orthorhombic In2AlP2Sb(010) slab (Imm2, No. 44), 8.6 Å slab by HSE06 -> ionization potential 5.0 eV
trigonal BaSr2Ti3O9 (P3m1, No. 156) by LDA -> hole mass (harmonic mean over directions) 1.337 m_e
tetragonal Si3C2Ge (I-4m2, No. 119), antimony replacing silicon (Sb_Si) (next to 4 C), 1/15 substitution by GGA-PBEsol -> lattice constant a 3.317 Å, lattice constant c 14.79 Å, mean distance from the doped site to its 4 nearest neighbours 2.188 Å, change in volume per atom 3.557 %
monoclinic In2GaAlN4(010) slab (Cm, No. 8), 8.4 Å slab by HSE06@PBE -> ionization potential 6.2 eV
trigonal MnSe (P-3m1, No. 164), neutral oxygen at an interstitial site (O_i), 36-atom host supercell, Se-rich regime by GGA-PBEsol -> defect formation energy -0.4 eV
SiGe (Imm2), neutral Ge vacancy, under -1.2% of biaxial strain in the (110) plane, 32-atom cell, Si-rich by MACE-MPA-0 (machine-learned potential) -> defect formation energy 2.6 eV
ε-Au3In(100) slab, 9.4 Å slab by GGA-PBEsol -> work function 4.9 eV
TiSn4S10, sheet by GGA-PBEsol -> electron affinity 5.8 eV
AlN, (11-20) film, about 8 Å thick, with In for the outermost Al by PBE0@PBE -> calculated band gap 2.4 eV
trigonal Pt4SSe3Te4 (P3m1, No. 156) by LDA -> density of states within about 0.4 eV of the Fermi level 0.354 states/eV per atom
orthorhombic AgTaS3 (Cmcm, No. 63), neutral sulfur vacancy defect (Vac_S) (10-fold site), relative to the pure elements, supercell of 30 atoms by GGA-PBE -> defect formation energy 1.7 eV
trigonal GeSi2C2Sn(11-20) slab (P3m1, No. 156), 5.2 Å slab by GGA-PBEsol -> mean distance to the nearest neighbour 1.969 Å, distance between the film's outermost nuclei 4.840 Å, shortest distance between two atoms 1.652 Å
pyrargyrite (Ag3SbS3), neutral sulfur vacancy defect (Vac_S), 28-atom supercell by HSE06+D3(BJ) -> calculated widest gap near the Fermi level 1.562 eV, calculated gap between filled and empty levels 1.562 eV [observed: undoped Ag3SbS3 (R3c): band gap 1.91 eV (single crystal, 300 K, optical absorption edge)]
trigonal Ge3SSeTe (P3m1, No. 156) by r²SCAN -> volume 24 Å³ per atom
VWGe2Si2 (P4/mmm), (110) surface, 9.1 Å film by GGA-PBEsol -> surface energy 2.2 J/m²
orthorhombic TaNb3N4 (Imm2, No. 44) by GGA-PBEsol -> density of states within about 0.2 eV of the Fermi level 0.097 states/eV per atom
trigonal MgZnO2 (P3m1, No. 156) by GGA-PBE -> lattice constant a 3.297 Å, lattice constant c 10.44 Å
tetragonal W3MoO12 (P4, No. 75) by GGA-PBEsol -> lattice constant a 5.217 Å, lattice constant c 7.935 Å
orthorhombic TaNbN2 (Imm2, No. 44) by PET-OMat-S (machine-learned potential) -> shear modulus (Hill average) 220.5 GPa, Young's modulus (Hill average) 541.9 GPa
monoclinic CdHgGa2Al2Te8 (C2, No. 5) by LDA -> hole mass (harmonic mean over directions) 0.216 m_e
triclinic B4N2AsP (P1, No. 1) by r²SCAN -> density of states within about 0.4 eV of the Fermi level 0.112 states/eV per atom
tetragonal Cu2Zn(100) slab (I4/mmm, No. 139), 6.6 Å slab by GGA-PBE -> work function 4.2 eV
GeSi3C3Sn (P3m1), neutral Si vacancy (next to 3 C), 32-atom cell, from the pure elements by MACE-MPA-0 (machine-learned potential) -> defect formation energy -0.8 eV
monoclinic TiW2(100) slab (C2/m, No. 12), 7.8 Å slab by r2SCAN+SOC -> density of states within about 0.2 eV of the Fermi level 1.045 states/eV per atom